Simulation summary

When Li3LaAs2 [P-3m1, no. 164] is calculated with r2SCAN+rVV10, the magnetic moment is 0.0 μB per atom.

Measurements on Ba2YNbO6 (Fm-3m) find a highest zone-centre phonon of 806 cm⁻¹ (powder, Raman). We ran DFT (r2SCAN) on Ba2YNbO6 [Fm-3m] (remark: without LO-TO splitting) and found that its highest optical phonon frequency at Γ is 808 1/cm.

We ran hybrid DFT (HSE06) on RhGeSi2As3 [P1, no. 1] and found that its computed E_g^dir is 1.54 eV.

We ran r2SCAN with independent particles and HSE06's gap on Sr4Al6O12Te [I-43m, no. 217] and found that its independent-particle electronic dielectric constant is 2.96, its reciprocal dispersive power is 21.5, its variation of the optical absorption onset with polarisation is 0.00 eV and its absorption coefficient at 589 nm is 0.00 per μm.

We ran DFT (r2SCAN) on YbAg8 [I4/mmm, no. 139] and found that its formation energy from the elements is -0.1 eV/atom.

Measurements on Cu3P (P63cm) find a volume of 12.61 Å³/atom (diffraction). When Cu3P [P63/mmc, no. 194] is calculated with r2SCAN+rVV10, the V/N is 12 Å^3/atom.

When ZnC2H6 [Pnnm, no. 58] is calculated with hybrid DFT (HSE06), the computed E_g^dir is 5.79 eV.

We ran DFT-PBEsol on SrCuPb [P63/mmc, no. 194] and found that its V/N is 27 Å^3/atom.

We ran linear response in PBEsol on Lu3Al [Pm-3m, no. 221] and found that its dimensionless e-ph coupling constant is 0.41.

We ran r2SCAN+rVV10 on RbCrSe [P4/nmm, no. 129] and found that its formation energy from the elements is -0.7 eV/atom.

We ran DFT (r2SCAN) on Sr5LaAlSi5 [Amm2, no. 38] and found that its magnetic moment is 0.0 μB per atom.

We ran DFT (r2SCAN) on Ba2MgSi [P4/mmm, no. 123] and found that its ρ_calc is 3.66 g/cm^3, its cohesive energy of the solid is 2.93 eV/atom and its DOS(E_F) is 0.424 per eV per atom.